Simulation summary

InZn$_3$CuS$_5$ (No. 1), Ag-for-Zn substitution (site 6 of 6), 1 in every 12 substituted by HSE06 (remark: doubtful: the run may have ended in a false, metastable or unconverged electronic or spin state) => calculated widest gap near the Fermi level 2.090 eV, calculated gap between filled and empty levels 0.000 eV
ZrNi2Si2 (I4/mmm), Ag substituting for Zr, 1 in 5 by r²SCAN => lattice constant a 3.764 Å, lattice constant c 9.618 Å, mean distance from the doped site to its 16 nearest neighbours 2.982 Å, change in volume per atom 0.481 %
RbO3 (P21/c), (001) surface, 7.4 Å film by HSE06 => ionization energy 4.81 eV
AgMgSr, slab model of the (100) surface, slab thickness of about 9 Å, indexed in the ordered cell, Ag atoms nearest the surface replaced with Cu by HSE12+SOC => work function 2.93 eV
β-cobalt, Sc on a lattice site, 1 in every 27 substituted by LDA (remark: doubtful: it includes the strain energy of another functional's geometry) => substitution energy -0.27 eV
Al$_5$Cu$_4$Co (No. 12) by WC => density of states within about 0.2 eV of the Fermi level 0.332 states/eV per atom
RhNb$_4$Ta$_3$ (No. 123) by r²SCAN => volume 17.5 Å³/atom
copper bismuthate (No. 139), (100) surface plane, 5.9 Å slab by LDA => density of states within about 0.2 eV of the Fermi level 0.323 states/eV per atom
A15 niobium-germanium (No. 223), Zn-for-Nb substitution, 1 in every 24 substituted by LDA (remark: doubtful: it includes the strain energy of another functional's geometry) => substitution energy 0.36 eV
hexagonal Cr2MoVN4(11-20) surface (P-6m2), 4.1 Å film by r²SCAN => work function 4.14 eV
Nb$_3$SiN (No. 63), (110) surface plane, 9.4 Å slab by optB88-vdW (remark: doubtful: it includes the strain energy of another functional's geometry) => surface energy 2.51 J/m2
Ca$_3$SrO$_4$ (No. 221), Ba-for-Sr substitution, 1 in every 8 substituted by r²SCAN => lattice constant a 4.919 Å, mean distance from the doped site to its 6 nearest neighbours 2.533 Å, change in volume per atom 1.096 %
LiSeAsS (No. 8) by TM (remark: doubtful: it includes the strain energy of another functional's geometry) => formation energy -0.65 eV/atom
Sc3HfZr2Ir6 (Cmmm) by optB88-vdW => calculated band gap 0.00 eV
Sn$_3$VSSe$_7$ (No. 8), 2D slab, number of layers: 1 by r2SCAN+D3(BJ) (remark: doubtful) => work function 5.83 eV
barium indate (No. 15), neutral In vacancy defect, 36 atoms per supercell by r2SCANh => calculated widest gap near the Fermi level 1.376 eV, calculated gap between filled and empty levels 1.376 eV, net spin moment of the cell 3 μB, largest spin moment on one atom 0.763 μB; vs expt.: Ba2In2O5 (Ima2): optical gap = 2.94 eV (at an unstated temperature, by diffuse reflectance spectroscopy, on a polycrystal)